First-principles data

formula & symmetry & system & lab value & functional & remark & result \\
\hline
(11$\bar{2}$0)-oriented GaAlSb$_2$ surface & R3m, #160 & d$_{slab}$ = 8.7 Å & - & DFT (LDA) & - & ionisation energy 4.85 eV \\
HfZrGeSiO$_8$ & I$\bar{4}$, #82 & - & - & HSE06@PBE & - & theoretical band gap 6.06 eV \\
(0 1 0)-oriented Mg$_3$Se$_2$S surface & Cmc2$_1$, #36 & d$_{slab}$ = 10.8 Å & - & DFT-PBEsol & - & mean nearest-neighbor separation 2.449 Å; distance between the top and bottom atomic planes of the slab 8.825 Å; shortest nearest-neighbor distance 2.322 Å \\
(11$\bar{2}$0)-oriented CoPd surface & P$\bar{6}$m2, #187 & d$_{slab}$ = 8.0 Å & - & MEAM (force field) & - & surface energy σ 2.05 J m⁻² \\
Ge3Si3N8 & P-6 & Sb substituting for Ge, 16.7% Sb & - & DFT-HSE06 & doubtful & total magnetization of the cell 0.000 Bohr magnetons; maximum local spin moment 0.000 Bohr magnetons \\
Cs2ClBr & R-3m & - & - & DFT-PBEsol & doubtful: it includes the strain energy of another functional's geometry & formation energy per atom -1.94 eV/atom \\
CoNiSi4 & - & (11-20) film, about 9 Å thick ({110} on the underlying cubic axes), with Ru for the outermost Co & - & DFT-PBE & - & electronic density of states near the Fermi level (within about 0.2 eV) 0.381 states/eV per atom \\
chalcopyrite CuGaSe2 & I-42d & (110) surface, 5.9 Å film & - & DFT-PBEsol & - & ionisation energy 5.33 eV \\
TiSiO$_4$ (titanium orthosilicate) & P2/c, #13 & (0 0 1) slab, d$_{slab}$ = 6.7 Å & - & DFT-PBE & - & ionisation energy 5.97 eV \\
ferroelectric lithium metaniobate & - & - & smallest direct gap 4.12 eV (optical absorption) & DFT-r2SCAN & - & theoretical lowest direct band-gap energy E$_{dir}$ 4.073 eV \\
MoS2 & - & Fe substituting for Mo in a sheet, 25% Fe & - & rSCAN & - & theoretical largest gap near E$_F$ 0.222 eV; theoretical highest occupied to lowest unoccupied eigenvalue gap 0.021 eV \\
CoNi$_3$Si$_4$ & Pm, #6 & $\mathrm{Fe_{Co}}$, biaxially strained by +2% in the ordered crystal's own (100) plane, 1 out of 4 & - & DFT-r2SCAN & - & electronic density of states near the Fermi level (within about 0.4 eV) 0.291 states/eV per atom \\
(1 0 0)-oriented MgZnO$_2$ surface & C2/m, #12 & d$_{slab}$ = 12.9 Å & MgZnO2 (alloy, P63mc): band gap 4.5 eV (film) & DFT-PBE & - & theoretical band gap 2.17 eV \\
Li$_2$AlGaI$_8$ & I$\bar{4}$2m, #121 & - & - & PBE+D3(BJ) & - & largest normal-mode wavenumber at the simulation cell's Brillouin-zone center 318.8 1/cm \\
Al$_3$NPAs & Imm2, #44 & $\mathrm{Sn_{Al}}$ (site 1 of 3), 1-in-15 replacement & - & DFT-r2SCAN & - & substitutional energy 2.27 eV \\
orthorhombic PtSi & Pnma & (100) surface, 5.6 Å film & - & optB88-vdW & doubtful: it includes the strain energy of another functional's geometry & surface energy σ 1.65 J m⁻² \\